MACE-MPA-0 (a learned potential that was trained on PBE), at its own relaxed structure and not DFT's run on CdI2-type MgI2 [P-3m1] finished: V/N = 44 Å³/atom; vs expt.: volume = 34.18 Å³/atom (150 K, diffraction)
r2SCAN+D4 run on orthorhombic PrLuSe3 [Cmcm] finished: V/N = 26 Å³/atom; vs expt.: volume = 25.67 Å³/atom (193 K, diffraction)
optB86b-vdW run on monoclinic OsO4 (osmium tetroxide) [C2/c] finished: V/N = 16 Å³/atom; vs expt.: OsO4 (C2): volume = 16.43 Å³/atom (diffraction)
r2SCAN+D3 run on tetragonal triuranium silicide finished: V/N = 19 Å³/atom; vs expt.: volume = 19.77 Å³/atom (diffraction)